Simulation summary

Q: What does BLYP give for Zr2Ta (Cmmm) (at the lattice parameters of TaNb2)?
A: The calculated band gap is 0.0 eV.

Q: What does evGW@r2SCAN give for InAlB2N4 (Pm) (on the lattice of GaAlB2N4)?
A: The calculated band gap is 4.5 eV.

Q: What does DFT-HSE06 give for Be4CsP3 (P4/mmm) (8 GPa)?
A: The calculated band gap is 1.2 eV.

Q: What does r2SCAN0 give for seleninyl difluoride (SeOF2) (Pca21) (4 GPa)?
A: The calculated band gap is 6.1 eV.

Q: What does DFT-HSE06 give for CdZnSe2 (P3m1)?
A: The calculated band gap is 1.7 eV.
In the lab, CdZnSe2 (alloy, F-43m) shows a band gap of 2.1 eV (experimental value quoted from Adachi's 2009 compilation).

Q: What does DFT-HSE06 give for Ga4AlAsBi4 (R3m) (at the lattice parameters of Ga4AlAsSb4)?
A: The calculated band gap is 0.0 eV.

Q: What does DD-r2SCANH give for wurtzite cadmium monosulfide (+3% strain along the [0001] axis, no transverse cell relaxation)?
A: The calculated band gap is 2.4 eV.
Experiment gives unstrained CdS (wurtzite, P63mc) a band gap of 2.42 eV (at Γ).

Q: What does MS-B86bl give for CrB-type YGe (Cmcm) (-3.6% uniaxial strain along [100], other dimensions held)?
A: The calculated band gap is 0.0 eV.
In experiments on unstrained YGe (Cmcm), the band gap is 0 eV (metallic, no gap).

Task: estimate the DFT-HSE06 result for ordered Ba0.5Sr0.5HfO3 (R3) (2.5 GPa).
Answer: calculated band gap 6.1 eV

Task: estimate the DFT-HSE06 result for Zn2MgSe3 (P3m1).
Answer: calculated band gap 2.6 eV

Q: What does HSE06+D3(BJ) give for WSTe (R3m) ((0001) biaxial strain, ε = +1%)?
A: The calculated band gap is 0.7 eV.

Task: estimate the DFT-HSE06 result for trilithium niobate (Li3NbO4) (I4/mmm) (3 GPa).
Answer: calculated band gap 2.6 eV